First-principles data

## Li2BaSrSb2 [P-3m1]
PBEsol results
bulk modulus B_0: 34 GPa

## Fe2GeO5 [Cmcm]
PBEsol results
bulk modulus B_0: 132 GPa

## Sc4PdNi2Zn [R-3m]
PBEsol results
bulk modulus B_0: 110 GPa

## Ta3AsP2 [P-6m2]
MACE-MPA-0 (machine-learned potential) results
bulk modulus B_0: 196 GPa

## Ga6Te4SeS [Cm]
MACE-MPA-0+D3(BJ) (machine-learned potential) results
bulk modulus B_0: 23 GPa

## TaPd2Zn [P4/mmm]
PBEsol results
bulk modulus B_0: 195 GPa

## BaTlAs [P3m1]
PET-OMat-S (machine-learned potential) results
bulk modulus B_0: 27 GPa

## Ti4Ru5Al [P4/mmm]
HSE12s results
bulk modulus B_0: 249 GPa

## Ga2AlAsTeS2 [Cm]
PBEsol results
bulk modulus B_0: 44 GPa

## scheelite-type uranous silicate
MACE-MPA-0 (machine-learned potential) results
bulk modulus B_0: 201 GPa
experiment: USiO4 (I41/amd): bulk modulus = 186 GPa (at room temperature, by x-ray diffraction under pressure, on a powder)

## RuSbP [Pmn2_1]
SevenNet-0 (machine-learned potential) results
bulk modulus B_0: 115 GPa

## Cd2YAg [Imm2]
PBEsol results
bulk modulus B_0: 79 GPa

## Ti7VSi8 [Pmmm]
PBEsol results
bulk modulus B_0: 149 GPa

## TaNbMnB4 [Imm2]
MACE-MPA-0 (machine-learned potential) results
bulk modulus B_0: 268 GPa

## PtAu [P4/mmm]
MACE-MPA-0 (machine-learned potential) results
bulk modulus B_0: 175 GPa

## NiAg2Cu4 [Cm]
MACE-MPA-0 (machine-learned potential) results
bulk modulus B_0: 122 GPa

## HfLi4Hg [C2/m]
PBEsol results
bulk modulus B_0: 32 GPa

## Cd2Pb4Sn6Te10SeS [P1]
PET-MAD-S 1.6 (machine-learned potential) results
bulk modulus B_0: 28 GPa

## HfZr3S6Se2 [Cm]
rVV10 results
bulk modulus B_0: 38 GPa

## La4InTe3 [I4/mmm]
MACE-MPA-0 (machine-learned potential) results
bulk modulus B_0: 48 GPa

## TaRuFeAl [F-43m]
PBEsol results
bulk modulus B_0: 248 GPa

## Nb2WCu2Al4 [Cm]
SevenNet-l3i5 (machine-learned potential) results
bulk modulus B_0: 148 GPa

## LaYCd6 [P4/mmm]
SevenNet-0 (machine-learned potential) results
bulk modulus B_0: 52 GPa

## Y7Ni2Te2 [Imm2]
PET-OMat-S (machine-learned potential) results
bulk modulus B_0: 59 GPa